First-principles data

[SevenNet-0 (machine-learned potential)] Ga2 N1 P1 (R3m): volume = 16.7 Å³ per atom
[DFT-PBEsol] AlNiCu (I4mm): volume = 11.7 Å³ per atom
[WC] S3 Se1 Sr4 (Pm3̄m): volume = 27.5 Å³ per atom
[PBE+D3(BJ)] ceria (CeO2) (Fm-3m), -2% uniaxial strain along [110]: volume = 13.4 Å³ per atom; vs measured: unstrained CeO2 (Fm-3m): volume 13.18 Å³/atom (298 K, diffraction)
[DFT-PBE] Ba2 F2 Mn2 O1 Se2 (I4/mmm), ferromagnetically ordered: volume = 20.6 Å³ per atom
[DFT-PBEsol] O6 Sn1 Sr2 Zr1 (P4/mmm): volume = 13.8 Å³ per atom
[DFT-PBE] TiSiC2 (P3m1): volume = 11.8 Å³ per atom
[r2SCAN+rVV10] C7 Nb3 Ta4 (R3m): volume = 11.2 Å³ per atom